Calculated properties

Calculations on the (0001) hexagonal Ba$_3$CrN$_3$ surface (space group P6$_3$/m) (thickness t = 13.5 Å) with DFT (r2SCAN) yield a work function φ of 2.16 eV.

With DFT (r2SCAN), we obtain for the (100) monoclinic ordered SrS$_{0.8}$Se$_{0.2}$ surface (space group C2/m) (thickness t = 6.1 Å) an EA of 2.71 eV.

Calculations on neutral antisite platinum on the hafnium sublattice (Pt$_\text{Hf}$) in rhombohedral Hf$_2$PtV$_3$ (space group R$\bar{3}$m) (simulation box of 24 atoms) with hybrid DFT (HSE06) yield an average DOS within approximately ±0.4 eV of the Fermi level of 0.754 states/eV per atom.

With DFT (r2SCAN), we obtain for a neutral Ni-on-Cu antisite (site 2 of 2) in Sc4NiCu3 (space group P4/mmm) (32-atom cell) a mean radial displacement of the defect's first coordination shell (positive outward) of -0.034 Å and a largest displacement magnitude among host-lattice atoms of 0.038 Å.

With hybrid DFT (HSE06), we obtain for cubic OSc$_3$Zr (space group Pm$\bar{3}$m) an average DOS within approximately ±0.4 eV of the Fermi level of 1.076 states/eV per atom.

With MACE-MPA-0 (machine-learned potential), we obtain for orthorhombic Al$_3$HfTi$_2$Zr (space group Amm2) a volume per atom of 18.0 Å³ per atom.

Calculations on Cu5NiSe8 (space group F-43m) with PET-OMat-S (machine-learned potential) yield an isotropic shear modulus μ (Hill approximation) of 15.05 GPa, a Hill Young's modulus E$_H$ of 42.55 GPa, a C$_{11}$ of 106.4 GPa, a C$_{12}$ of 70.77 GPa, a C$_{44}$ of 13.44 GPa and a maximum zone-centre vibrational frequency of the computational cell of 229.9 cm-1.

With hybrid DFT (HSE06), we obtain for neutral antisite tin on the germanium sublattice (Sn$_\text{Ge}$) in tetragonal ordered RuGe$_{0.5}$Sn$_{0.5}$ (space group P4/mmm) (32-atom supercell, referenced to the pure elements) (remark: doubtful: it includes the strain energy of another functional's geometry) a defect formation energy of 0.43 eV.

With DFT-PBEsol, we obtain for neutral antisite zinc on the tellurium sublattice (Zn$_\text{Te}$) (site 5 of 5) in monoclinic SeTe$_5$Zn$_6$ (space group Pm) (24-atom supercell, referenced to the pure elements) a defect formation energy of 3.16 eV.

With rev-vdW-DF2, we obtain for PtPd3Te5Se3 (space group P1) a formation energy from the elements of -0.30 eV atom⁻¹.

With DFT-PBEsol, we obtain for La2BiSbO8 (space group I-4) a formation energy from the elements of -2.24 eV atom⁻¹.

Calculations on the (110) tetragonal Pd$_5$Sc$_4$Y surface (space group P4/mmm) (thickness t = 7.0 Å) with DFT (r2SCAN) yield a surface energy per unit area of 1.22 J/m^2.

With r2SCAN+D3(BJ), we obtain for demicheleite-(Cl) (BiSCl) (space group Pnma) a unit-cell edge length a of 7.808 Å, a lattice parameter b of 3.989 Å and a lattice parameter c of 9.920 Å. As measured, it has a = 7.751, b = 3.995, c = 9.992 Å (diffraction, on the paper's own axes).

With DFT (r2SCAN), we obtain for the (0001) rhombohedral Fe$_6$Ge$_4$Sc surface (space group R$\bar{3}$m) (thickness t = 19.6 Å) (remark: not the ground state) a theoretical band gap of 0.00 eV.

With vdW-DF2, we obtain for neutral antisite magnesium on the mercury sublattice (Mg$_\text{Hg}$) (site 2 of 2) in tetragonal CdHgMgTe$_3$ (space group P$\bar{4}$m2) (24-atom supercell, referenced to the pure elements) (remark: doubtful: it includes the strain energy of another functional's geometry) a defect formation energy of -1.95 eV.

With mBEEF, we obtain for a (001) film of AuAg4 (about 10 Å thick ({100} on the underlying cubic axes)) an average DOS within approximately ±0.2 eV of the Fermi level of 0.253 states/eV per atom.

Calculations on the (11$\bar{2}$0) rhombohedral Cu$_2$NiSr surface (space group R$\bar{3}$m) (thickness t = 4.1 Å) with DFT-PBEsol yield a work function φ of 3.87 eV.

With mBEEF, we obtain for selenium substituting for sulfur (Se$_\text{S}$) (next to 1 Mg and 3 Ti) in rhombohedral Mg$_2$S$_8$ScTi$_3$ (space group R$\bar{3}$m) (1/16 substitution) (remark: doubtful: the average over energy may be far from the value at the Fermi level itself, and can even change the other way) an average DOS within approximately ±0.4 eV of the Fermi level of 0.623 states/eV per atom.

Calculations on rhombohedral BaS$_8$Ti$_4$ (space group R$\bar{3}$m) with HSE12s yield a compression modulus of 46 GPa.

With rVV10, we obtain for a 2D slab of rhombohedral Bi$_2$MgTe$_4$ (space group R$\bar{3}$m) (layer number N = 1) an ionization energy of 5.35 eV.

Calculations on the (100) tetragonal Al$_2$GeMgN$_4$ surface (space group I$\bar{4}$2m) (thickness t = 11.3 Å) with DFT-PBEsol yield an EA of 5.93 eV.

With PBEsol+DMFT, we obtain for the (100) layered perovskite distrontium ruthenate surface (space group I4/mmm) (thickness t = 3.8 Å) a maximum PM-phase persistent d-shell moment of 1.395 Bohr magnetons, a largest instantaneous d-electron local moment of 1.933 Bohr magnetons and a quasiparticle mass renormalization of 3.201.

With hybrid DFT (HSE06), we obtain for phosphorus substituting for arsenic (P$_\text{As}$) (site 2 of 3) in rhombohedral AlAs$_3$Ga$_3$Sb (space group R3m) (1/12 substitution) (remark: doubtful: it includes the strain energy of another functional's geometry) a substitutional energy of 0.06 eV.

With hybrid DFT (HSE06), we obtain for the (010) orthorhombic AuCoK$_2$O$_4$ surface (space group Amm2) (thickness t = 4.4 Å) a surface energy per unit area of 0.17 J/m^2.

With DFT (r2SCAN), we obtain for the (100) tetragonal Cs$_2$H$_4$Ni surface (space group I4/mmm) (thickness t = 9.1 Å) an ionization energy of 2.95 eV.

With DFT (r2SCAN), we obtain for tetragonal Ag$_2$La$_5$Sb (space group I4/mcm) a unit-cell edge length a of 8.594 Å and a lattice parameter c of 13.50 Å.

With HSEsol, we obtain for hexagonal niobium carbide (space group P6$_3$/mmc) an average DOS within approximately ±0.4 eV of the Fermi level of 0.320 states/eV per atom.

Calculations on the (100) surface of Sn2SbSe4 (space group Fdd2) (10.4 Å film) with rMS-RPBEl (remark: doubtful: it includes the strain energy of another functional's geometry) yield a surface energy per unit area of 0.16 J/m^2.

With LAK, we obtain for a 2D slab of monoclinic Br$_2$ClCr (space group C2/m) (layer number N = 1) a max. atomic spin moment m$_s$ of 3.002 Bohr magnetons.

With rVV10, we obtain for a neutral vanadium self-interstitial in monoclinic PtS$_6$SnV (space group Cm) (simulation box of 27 atoms) a largest displacement magnitude among host-lattice atoms of 0.435 Å.

With DFT (r2SCAN), we obtain for neutral hydrogen at an interstitial site (H$_\text{i}$) in tetragonal Ca$_2$MnPd$_9$ (space group P4/mmm) (24-atom supercell, referenced to the pure elements) a defect formation energy of -0.49 eV.

With DFT (r2SCAN), we obtain for the (10-10) surface of LiSnS2 (space group R-3m) (4.3 Å film) (remark: doubtful: a label or description may not fit the structure that was computed) a surface energy per unit area of 0.26 J/m^2.